{"formula": "CsCl-type indium monotelluride", "xc": "PBEsol", "remark": "doubtful", "near-Fermi-level density of states (DOS, window half-width ≈ 0.2 eV) [states/eV per atom]": 0.561, "total energy with respect to the I4/mcm structure [meV per atom]": 155.1}
{"formula": "orthorhombic W-Re compound WRe", "sg": "Cmmm", "case": "+2% (100) biaxial strain, out-of-plane dimension fixed", "xc": "PBEsol", "near-Fermi-level density of states (DOS, window half-width ≈ 0.2 eV) [states/eV per atom]": 0.872, "average band velocity magnitude at EF [10⁵ m/s]": 6.548, "energy difference ΔE with respect to the unstrained lattice [meV per atom]": 28.50, "avg. in-plane stress (+ = tension) [GPa]": 14.23}
{"formula": "trigonal tantalum tungsten nitride (TaWN2)", "sg": "P3m1", "case": "+2% [0001] uniaxial strain", "xc": "LDA", "near-Fermi-level density of states (DOS, window half-width ≈ 0.2 eV) [states/eV per atom]": 0.781, "average band velocity magnitude at EF [10⁵ m/s]": 2.634, "energy difference ΔE with respect to the unstrained lattice [meV per atom]": 5.055, "uniaxial tensile stress (negative in compression) [GPa]": 6.445}
{"formula": "cubic NaBaNbBiO6", "sg": "F-43m", "xc": "LDA", "near-Fermi-level density of states (DOS, window half-width ≈ 0.2 eV) [states/eV per atom]": 0.180}
{"formula": "cubic ruthenium silicide (RuSi2)", "sg": "Fm-3m", "xc": "PBEsol", "near-Fermi-level density of states (DOS, window half-width ≈ 0.2 eV) [states/eV per atom]": 0.755, "average band velocity magnitude at EF [10⁵ m/s]": 5.634}
{"formula": "HfWTi2Si4", "sg": "Pm", "case": "-0.8% uniaxial strain along [100]", "xc": "PBE", "near-Fermi-level density of states (DOS, window half-width ≈ 0.2 eV) [states/eV per atom]": 0.553}
{"formula": "cubic Co-Cu compound CoCu", "sg": "Pm-3m", "xc": "PBEsol", "near-Fermi-level density of states (DOS, window half-width ≈ 0.2 eV) [states/eV per atom]": 0.862, "average band velocity magnitude at EF [10⁵ m/s]": 3.312, "spin polarization near EF [%]": -66.10, "largest on-site spin moment [μB]": 1.436, "total energy with respect to the C2/m structure [meV per atom]": 135.9}
{"formula": "rhombohedral Ge2C3", "sg": "R3m", "case": "-3% (0001) biaxial strain, out-of-plane dimension fixed", "xc": "GFN1-xTB (tight binding)", "near-Fermi-level density of states (DOS, window half-width ≈ 0.2 eV) [states/eV per atom]": 0.173, "energy difference ΔE with respect to the unstrained lattice [meV per atom]": 29.89, "avg. in-plane stress (+ = tension) [GPa]": -15.16}
{"formula": "cubic lanthanum hexaboride", "sg": "Pm-3m", "case": "+0.75% [001] uniaxial strain", "xc": "PBEsol+D3(BJ)", "near-Fermi-level density of states (DOS, window half-width ≈ 0.2 eV) [states/eV per atom]": 0.125, "energy difference ΔE with respect to the unstrained lattice [meV per atom]": 0.834, "uniaxial tensile stress (negative in compression) [GPa]": 3.720}
{"formula": "tetragonal calcium thallium silicide (CaTl2Si2)", "sg": "P4mm", "xc": "PBEsol", "remark": "doubtful: the k-mesh, or the interpolation on it, may be too coarse", "near-Fermi-level density of states (DOS, window half-width ≈ 0.2 eV) [states/eV per atom]": 0.230}
{"formula": "rhombohedral Al4C2Ge", "sg": "R3m", "xc": "LAK", "near-Fermi-level density of states (DOS, window half-width ≈ 0.2 eV) [states/eV per atom]": 0.218}
{"formula": "SnOS", "sg": "P4/nmm", "xc": "PBE+D3(BJ)", "near-Fermi-level density of states (DOS, window half-width ≈ 0.2 eV) [states/eV per atom]": 0.439}
{"formula": "hexagonal Au-Cu-Sn compound Au3Cu3Sn2", "sg": "P-6m2", "xc": "AM05", "near-Fermi-level density of states (DOS, window half-width ≈ 0.2 eV) [states/eV per atom]": 0.275}
{"formula": "hexagonal SnWS2Se2", "sg": "P-6m2", "xc": "PBE+D3(BJ)", "near-Fermi-level density of states (DOS, window half-width ≈ 0.2 eV) [states/eV per atom]": 0.295, "direction-averaged Drude plasma frequency [eV]": 4.197, "in-plane Drude plasma frequency [eV]": 5.138, "c-axis Drude plasma frequency [eV]": 0.224, "ρ × λ (directional average) [10⁻¹⁶ Ω m²]": 20.03, "(ρλ)_ab [10⁻¹⁶ Ω m²]": 13.37}
{"formula": "trigonal VSiC2", "sg": "P3m1", "case": "constrained to the WSiC2 lattice", "xc": "LDA", "near-Fermi-level density of states (DOS, window half-width ≈ 0.2 eV) [states/eV per atom]": 0.333}
{"formula": "PbTl2GeTe2", "case": "free-standing 2D crystal, +2.4% uniaxial strain along the shortest lattice vector, other dimensions fixed", "xc": "PBE", "remark": "doubtful", "near-Fermi-level density of states (DOS, window half-width ≈ 0.2 eV) [states/eV per atom]": 0.065}
{"formula": "rock-salt SiC", "sg": "Fm-3m", "xc": "LDA", "near-Fermi-level density of states (DOS, window half-width ≈ 0.2 eV) [states/eV per atom]": 0.131}
{"formula": "tetragonal ruthenium dioxide", "sg": "P42/mnm", "xc": "PBEsol", "near-Fermi-level density of states (DOS, window half-width ≈ 0.2 eV) [states/eV per atom]": 0.568, "direction-averaged Drude plasma frequency [eV]": 3.644, "in-plane Drude plasma frequency [eV]": 3.621, "c-axis Drude plasma frequency [eV]": 3.689, "ρ × λ (directional average) [10⁻¹⁶ Ω m²]": 11.63, "(ρλ)_ab [10⁻¹⁶ Ω m²]": 12.08, "experimental value": "plasma energy 5.22 eV (Drude term of Drude-Lorentz fit, bulk), plasma energy 3.16 eV (in the basal plane, for light polarised along a, at 10 K and at room temperature, from optical reflectivity, on a single crystal)"}
{"formula": "FePtNi2", "sg": "P4mm", "xc": "rSCAN", "near-Fermi-level density of states (DOS, window half-width ≈ 0.2 eV) [states/eV per atom]": 1.040, "average band velocity magnitude at EF [10⁵ m/s]": 3.245, "spin polarization near EF [%]": -67.58, "largest on-site spin moment [μB]": 3.100}
{"formula": "monoclinic Zr-Nb-V-Re compound Zr2NbV2Re", "sg": "C2/m", "case": "under biaxial strain of -1.5% in the (010) plane", "xc": "PBEsol", "near-Fermi-level density of states (DOS, window half-width ≈ 0.2 eV) [states/eV per atom]": 1.112, "energy difference ΔE with respect to the unstrained lattice [meV per atom]": 6.578, "avg. in-plane stress (+ = tension) [GPa]": -4.019}
{"formula": "rhombohedral HfZrCN", "sg": "R3m", "xc": "PBE", "near-Fermi-level density of states (DOS, window half-width ≈ 0.2 eV) [states/eV per atom]": 0.246, "average band velocity magnitude at EF [10⁵ m/s]": 8.368}
{"formula": "B20 manganese monosilicide", "sg": "P213", "xc": "PBE", "near-Fermi-level density of states (DOS, window half-width ≈ 0.2 eV) [states/eV per atom]": 0.650, "spin polarization near EF [%]": -42.24, "largest on-site spin moment [μB]": 0.949, "experimental value": "ordered moment 0.4 μB (B20, for Mn, approximate, low-temperature helical phase)"}
{"formula": "orthorhombic tin molybdenum oxide (SnMoO5)", "sg": "Amm2", "case": "pressure: 10 GPa", "xc": "PBEsol", "remark": "doubtful", "near-Fermi-level density of states (DOS, window half-width ≈ 0.2 eV) [states/eV per atom]": 0.133}
{"formula": "rhombohedral In2TeP", "sg": "R-3m", "xc": "r²SCAN", "near-Fermi-level density of states (DOS, window half-width ≈ 0.2 eV) [states/eV per atom]": 0.203, "average band velocity magnitude at EF [10⁵ m/s]": 11.82}